Calculated properties

germanium carbide in No. 160, using the SiC cell parameters by DD-r2SCANH -> computed bandgap 3.12 eV
PbMgZn2Se2Te2 in No. 8 by HSE06 -> computed bandgap 1.81 eV
BaPt2As in No. 122 by HISS -> computed bandgap 0.00 eV
Sc2PtCuAl4 in No. 38 by r2SCAN -> computed bandgap 0.00 eV
CuBOSe in Cc by HSE06 -> computed bandgap 2.17 eV
B3As2Sb in No. 44, +3% uniaxial deformation along [010] by HSE06 -> computed bandgap 1.24 eV
BaSrPb4Te6 in No. 12, -1.2% uniaxial deformation along [010] by HSE06 -> computed bandgap 1.83 eV
orthorhombic barium indium oxide, under biaxial strain of -1% in the (001) plane by DD-PBE0+SOC -> computed bandgap 2.88 eV; vs lab value: Ba2In2O5 (Ima2): optical gap 2.94 eV (at an unstated temperature, by diffuse reflectance spectroscopy, on a polycrystal)
Cd2HgSSe2 in No. 36 by HSE06 -> computed bandgap 1.18 eV
ZrPdNiAl in No. 216 by HSEsol -> computed bandgap 0.00 eV
InAl4As3Bi2 in Imm2 by HSE06 -> computed bandgap 0.76 eV
Pt3SeS3Te2 in No. 156, under biaxial strain of -1.2% in the (0001) plane by MS-PBEl -> computed bandgap 0.00 eV